DFT results

* NiSi2, (335) surface, fluorite structure, unreconstructed, terrace ending in a whole Si-Ni-Si layer, vicinal to (111), lowest-energy edge termination in PBEsol at midway chemical potentials, whose least coordinated atom is Si with 5 neighbours, stoichiometric: r²SCAN+rVV10 on rescaled PBEsol geometries (remark: not checked against measurements) E_vac − E_F 4.9 eV
* Al3Sc, (132) surface, L12 structure, unreconstructed, vicinal to (111), second lowest-energy edge termination in PBEsol at midway chemical potentials, whose least coordinated atom is Al with 6 neighbours, with 0.33 fewer Sc atoms per period than the crystal and its terraces would have: PBEsol (remark: not checked against measurements) E_vac − E_F 4.4 eV
* W(100): PBEsol E_vac − E_F 4.4 eV
* hexagonal TaSi₂(0001) surface in P6₄22, no. 181: optB88-vdW//rev-vdW-DF2 (remark: not checked against measurements) E_vac − E_F 4.5 eV; vs experiment: TaSi2 (P6222): work function = 4.71 eV (298 K)
* Ni2Si in Pnma, (010) surface, axes: 5.0 × 3.7 × 7.0 Å: RPBE//rev-vdW-DF2 (remark: not checked against measurements) E_vac − E_F 4.8 eV; vs experiment: Ni2Si (Pnma): work function = 4.79 eV (polycrystal)
* Cu(110) under 1.5% of biaxial compression: RPBE E_vac − E_F 4.1 eV
* orthorhombic Rh₂Si(011) surface in Pnma, no. 62, outer planes as cut: Rh2/Rh2/Rh2/Si2 at depths of 0.0/0.4/1.3/1.4 Å, axes: 5.5 × 3.9 × 7.4 Å: RPBE//rev-vdW-DF2 (remark: not checked against measurements) E_vac − E_F 4.5 eV
* trigonal Ni₂Al₃(101̄2) surface in P3̄m1, no. 164, outer planes as cut: AlNi/AlNi/Al/AlNi at depths of 0.0/0.5/1.3/2.0 Å, axes: 4.0 × 4.0 × 4.9 Å: optB88-vdW//rev-vdW-DF2 (remark: not checked against measurements) E_vac − E_F 4.8 eV
* orthorhombic IrSi(101) surface in Pnma, no. 62, outer planes as cut: Si/Si/Si/Si at depths of 0.0/0.5/1.5/2.1 Å, axes: 5.6 × 3.3 × 6.3 Å: optB88-vdW//rev-vdW-DF2 (remark: not checked against measurements; the surface reconstructs far from this termination) E_vac − E_F 4.8 eV; vs experiment: IrSi (Pnma): work function = 5.08 eV (photoemission in UHV)
* Pb in Fm-3m, (9 -1 1) surface, unreconstructed, vicinal to (100): LDA on rescaled PBEsol geometries (remark: not checked against measurements) E_vac − E_F 4.1 eV
* NiSi in Pnma, (111) surface, outer planes as cut: Si/Ni/Si2/Ni at depths of 0.0/0.2/0.4/0.6 Å, axes: 5.2 × 3.4 × 5.6 Å: rev-vdW-DF2 (remark: not checked against measurements) E_vac − E_F 4.9 eV; vs experiment: NiSi (Pnma): work function = 4.84 eV (approximate value)
* tetragonal Pt₂Si(211) surface in I4/mmm, no. 139, outer planes as cut: Si/Pt/Pt/Si at depths of 0.0/0.4/1.3/1.7 Å, axes: 4.0 × 4.0 × 6.0 Å: rev-vdW-DF2 (remark: not checked against measurements) E_vac − E_F 4.8 eV; vs experiment: Pt2Si (I4/mmm): work function = 5.6 eV